Calculated properties

1. spinel SnGe₂N₄: DFT-PBEsol mean high-frequency relative permittivity 7.576, orientationally averaged refractive index in the long-wavelength limit 2.752, birefringence (ne − no) 0.000
2. ordered Mg₀.₇₅Hg₀.₂₅Se [P4̄3m, No. 215]: DFT-PBEsol mean high-frequency relative permittivity 6.132, orientationally averaged refractive index in the long-wavelength limit 2.476, birefringence (ne − no) 0.000
3. ordered KRhSe₀.₅S₁.₅ [Cm, No. 8]: DFT-PBEsol (remark: doubtful) mean high-frequency relative permittivity 10.39, orientationally averaged refractive index in the long-wavelength limit 3.223
4. ordered K₂LiAs₀.₅Sb₀.₅ [Amm2, No. 38]: DFT-PBEsol (remark: doubtful) mean high-frequency relative permittivity 6.739, orientationally averaged refractive index in the long-wavelength limit 2.596
5. ordered Mg₁.₅Zn₀.₅GeO₄ [R3̄m, No. 166]: GAM mean high-frequency relative permittivity 3.449, orientationally averaged refractive index in the long-wavelength limit 1.857, birefringence (ne − no) -0.031
6. KTlCl₂ (potassium thallium chloride) [Fm3̄m, No. 225]: DFT (LDA) mean high-frequency relative permittivity 3.838, orientationally averaged refractive index in the long-wavelength limit 1.959, birefringence (ne − no) 0.000
7. Sr₄Po₃S [Pm3̄m, No. 221]: DFT-r2SCAN mean high-frequency relative permittivity 5.641, orientationally averaged refractive index in the long-wavelength limit 2.375, birefringence (ne − no) 0.000
8. K4CuAgSb2 [C2/m]: DFT-PBEsol (remark: doubtful) mean high-frequency relative permittivity 7.372, orientationally averaged refractive index in the long-wavelength limit 2.715
9. wolframite-type MgMoO₄: DFT-PBEsol mean high-frequency relative permittivity 4.859, orientationally averaged refractive index in the long-wavelength limit 2.204 [measured: MgMoO4 (C2/m): refractive index 1.82 (powder, at 589 nm, least principal value, grain immersion in white light)]
10. K₃Ag₃Sb₂ (potassium silver antimonide) [R3̄m, No. 166]: DFT-PBEsol (remark: doubtful) mean high-frequency relative permittivity 9.406, orientationally averaged refractive index in the long-wavelength limit 3.067
11. AgSeF5 [Cc]: DFT-r2SCAN mean high-frequency relative permittivity 2.639, orientationally averaged refractive index in the long-wavelength limit 1.625
12. CaZrNbVO₈ [I4̄m2, No. 119]: DFT-PBEsol mean high-frequency relative permittivity 4.541, orientationally averaged refractive index in the long-wavelength limit 2.131, birefringence (ne − no) 0.205
13. K₆H₄ClF [C2/m, No. 12]: DFT-PBEsol mean high-frequency relative permittivity 2.608, orientationally averaged refractive index in the long-wavelength limit 1.615
14. BaRa₃F₈ (barium radium fluoride) [Pm3̄m, No. 221]: DFT-PBEsol mean high-frequency relative permittivity 2.440, orientationally averaged refractive index in the long-wavelength limit 1.562, birefringence (ne − no) 0.000
15. Ag₂ZnSiO₄ [I4̄, No. 82]: DFT-PBEsol (remark: doubtful) mean high-frequency relative permittivity 4.982, orientationally averaged refractive index in the long-wavelength limit 2.232
16. ordered ZnSe₀.₂₅Te₀.₅S₀.₂₅ [Cm, No. 8]: DFT-PBEsol (remark: doubtful) mean high-frequency relative permittivity 8.008, orientationally averaged refractive index in the long-wavelength limit 2.830
17. CaZrNb₂O₈ (calcium zirconium niobium oxide) [I4̄m2, No. 119]: DFT-PBEsol mean high-frequency relative permittivity 4.457, orientationally averaged refractive index in the long-wavelength limit 2.111, birefringence (ne − no) 0.196
18. Sr₂SbBr [R3̄m, No. 166]: DFT-PBEsol (remark: doubtful) mean high-frequency relative permittivity 6.991, orientationally averaged refractive index in the long-wavelength limit 2.644
19. ordered Cs₁.₅K₀.₂₅Na₀.₂₅S [I4̄2m, No. 121]: DFT-PBEsol mean high-frequency relative permittivity 3.647, orientationally averaged refractive index in the long-wavelength limit 1.910
20. YAgSe₂ (yttrium silver selenide) [P3̄m1, No. 164]: DFT-PBEsol (remark: doubtful) mean high-frequency relative permittivity 11.44, orientationally averaged refractive index in the long-wavelength limit 3.382
21. GaB₃N₄ [P4̄3m, No. 215]: DFT-PBEsol mean high-frequency relative permittivity 5.001, orientationally averaged refractive index in the long-wavelength limit 2.236, birefringence (ne − no) 0.000
22. HfSn2SiO8 [Immm]: DFT-PBEsol mean high-frequency relative permittivity 4.399, orientationally averaged refractive index in the long-wavelength limit 2.097
23. Tl2HgSe2 [Pbam]: DFT-PBEsol (remark: doubtful) mean high-frequency relative permittivity 13.62, orientationally averaged refractive index in the long-wavelength limit 3.691
24. Rb₃K₂CuAsP [R3m, No. 160]: DFT-PBEsol (remark: doubtful) mean high-frequency relative permittivity 6.348, orientationally averaged refractive index in the long-wavelength limit 2.519
25. Lu₄SO₇ [Cm, No. 8]: r2SCAN+D4 mean high-frequency relative permittivity 4.495, orientationally averaged refractive index in the long-wavelength limit 2.120
26. MgSnPAs [Cc, No. 9]: DFT-PBEsol (remark: doubtful) mean high-frequency relative permittivity 10.73, orientationally averaged refractive index in the long-wavelength limit 3.276
27. CsPbCl₂Br [P4/mbm, No. 127]: DFT-PBEsol (remark: doubtful) mean high-frequency relative permittivity 4.043, orientationally averaged refractive index in the long-wavelength limit 2.011
28. K₂HfHF₅ [Amm2, No. 38]: DFT-PBEsol mean high-frequency relative permittivity 2.597, orientationally averaged refractive index in the long-wavelength limit 1.612
29. Cs₂KI₃ (cesium potassium iodide) [P3̄m1, No. 164]: EV93 mean high-frequency relative permittivity 2.630, orientationally averaged refractive index in the long-wavelength limit 1.622, birefringence (ne − no) 0.007
30. Ba2Sr4N3H3 [C2/m]: DFT-PBEsol mean high-frequency relative permittivity 6.848, orientationally averaged refractive index in the long-wavelength limit 2.617
31. CsCa₂O₆I [R3, No. 146]: HLE16 mean high-frequency relative permittivity 2.876, orientationally averaged refractive index in the long-wavelength limit 1.696, birefringence (ne − no) -0.036
32. RaSr3S4 [Cmmm]: DFT-PBEsol mean high-frequency relative permittivity 4.895, orientationally averaged refractive index in the long-wavelength limit 2.212